Calculations on an Al<sub>2</sub>PAs(11-20) slab (R3m) (11.8 Å thin film) with PBEsol yield a valence band maximum below the vacuum level of 5.51 eV. With PBE, we obtain for neutral Sn on the Si site (site 1 of 5) in Sn<sub>2</sub>Ge<sub>5</sub>Si<sub>5</sub> (P1) (36-atom cell, chemical potentials of the pure elements) (remark: doubtful: it includes the strain energy of another functional's geometry) an E<sub>f</sub> of 0.11 eV. Calculations on the (100) surface of monoclinic InGaO3 (C2/m) (12.7 Å film) with PET-MAD-S 1.6 (machine-learned potential) yield a γ<sub>surf</sub> of 0.57 J/m². With LDA, we obtain for the (100) surface of TaNbAsP (Imm2) (10.2 Å film) a work function of 4.93 eV. With PBEsol, we obtain for the neutral N self-interstitial in AlN (N-rich environment, 36 atoms per supercell) (remark: doubtful: it includes the strain energy of another functional's geometry) an E<sub>f</sub> of 4.46 eV. Calculations on an orthorhombic perovskite ScAlO<sub>3</sub>(001) slab (9.9 Å thin film) with PBE yield a γ<sub>surf</sub> of 1.60 J/m². With PBE+D3(BJ), we obtain for NbW3SeS3Te4 (Pm) a ΔE<sub>f</sub> of -0.49 eV/atom. As measured, the (10-10) surface of ZnO (P63mc) has an electron affinity of 4.6 eV ((10-10) face). With PBEsol, we obtain for a ZnO(10-10) slab (8.4 Å thin film) an EA of 4.85 eV. With PBE, we obtain for a rutile HfO<sub>2</sub>(001) slab (P4<sub>2</sub>/mnm) (11.3 Å thin film) a valence band maximum below the vacuum level of 5.46 eV. Calculations on a Ta<sub>2</sub>O<sub>5</sub>(010) slab (Pmmn) (13.1 Å thin film) with MACE-MPA-0 (machine-learned potential) (remark: doubtful) yield a γ<sub>surf</sub> of 0.69 J/m². Calculations on the (100) surface of Si2CGe (Pmn21) (10.0 Å film) with PET-OMat-S (machine-learned potential) yield a γ<sub>surf</sub> of 0.52 J/m². Calculations on a Ni<sub>3</sub>Sn<sub>2</sub>Bi<sub>2</sub>(001) slab (C2/m) (10.4 Å thin film) with LDA yield a work function of 4.44 eV. Calculations on RuIr (P4/mmm) with WC yield a density of states N(E) averaged over approximately E<sub>F</sub> ± 0.2 eV of 0.931 states/eV per atom and a ⟨v<sub>F</sub>⟩ of 6.689 10⁵ m/s. With r²SCAN, we obtain for neutral I on the Cl site in H<sub>12</sub>CrN<sub>4</sub>Cl<sub>2</sub>I (C2/m) (40-atom cell, chemical potentials of the pure elements) (remark: doubtful: it includes the strain energy of another functional's geometry) an E<sub>f</sub> of 1.24 eV. Calculations on a C40 NbSi<sub>2</sub>(0001) slab (6.6 Å thin film) with LDA (remark: doubtful: it includes the strain energy of another functional's geometry) yield a γ<sub>surf</sub> of 2.57 J/m². Calculations on a neutral Ga-on-Al antisite (next to 2 As and 2 Sb) in Ga3Al2AsSb4 (Imm2) (50-atom cell, from the pure elements) with r²SCAN yield an E<sub>f</sub> of 0.21 eV. Calculations on WB<sub>4</sub> (Immm) with PBEsol yield a unit cell dimension a of 2.957 angstrom, a b-axis lattice constant of 4.952 angstrom and a cell length c of 5.773 angstrom. With revTPSS, we obtain for NiZnS<sub>4</sub> (P2<sub>1</sub>/c) (remark: doubtful: it includes the strain energy of another functional's geometry) a ΔE<sub>f</sub> of -0.27 eV/atom. Calculations on B<sub>2</sub>PN (Cm) with SevenNet-0+D3(BJ) (machine-learned potential) yield a polycrystalline longitudinal sound velocity of 8.808 km s⁻¹, a transverse wave speed c<sub>T</sub> in a polycrystalline solid of 5.004 km s⁻¹ and a Debye temperature (elastic) of 822.8 K. Experiment gives BaMg4Si3 (P4/mmm) a = 4.612 Å. With PBE, we obtain for BaMg4Si3 (P4/mmm) a unit cell dimension a of 4.626 angstrom and a cell length c of 8.605 angstrom. With PBEsol, we obtain for PdNiGe (Pmn2<sub>1</sub>) a compression modulus of 172 GPa. With LDA, we obtain for an ultrathin sheet of Bi<sub>4</sub>Se<sub>3</sub>Te<sub>3</sub> (P2/m) (1 monolayer) a cleaving energy of 0.33 J/m². Calculations on a neutral Se-on-Te antisite (site 1 of 3) in Mo2SeTe3 (P3m1) (24-atom cell) with HSE06@PBE yield a calculated largest energy gap near the Fermi level of 1.000 eV and a calculated electronic gap between occupied and empty levels of 1.000 eV. With PBEsol, we obtain for Au incorporated on the Cu sublattice in CoCuO<sub>4</sub> (Cmmm) (substituted fraction x = 1/4) a density of states N(E) averaged over approximately E<sub>F</sub> ± 0.4 eV of 0.678 states/eV per atom, a near-E<sub>F</sub> spin polarization of -25.15 %, a total spin magnetic moment of the cell of 7.628 μB and a maximum local spin moment of 0.955 μB.